tetragonal NbAl (space group P4/mmm)
functional: PBE
volume: 16.8 Å³ per atom

trigonal ordered Ga0.75Al0.25N (space group P3m1)
functional: GW (G0W0@PBE)
calculated band gap: 3.61 eV
measured: Ga0.75Al0.25N (alloy, P63mc): band gap = 3.95 eV (film, 106 nm, 300 K, spectroscopic ellipsometry)

orthorhombic CoCu3 (space group Cmmm)
functional: EAM (force field)
lowest optical phonon at the zone centre (negative if imaginary): -74.77 cm⁻¹

anatase (titanium dioxide)
functional: HSEsol
calculated band gap: 3.51 eV
measured: band gap = 3.2 eV (anatase)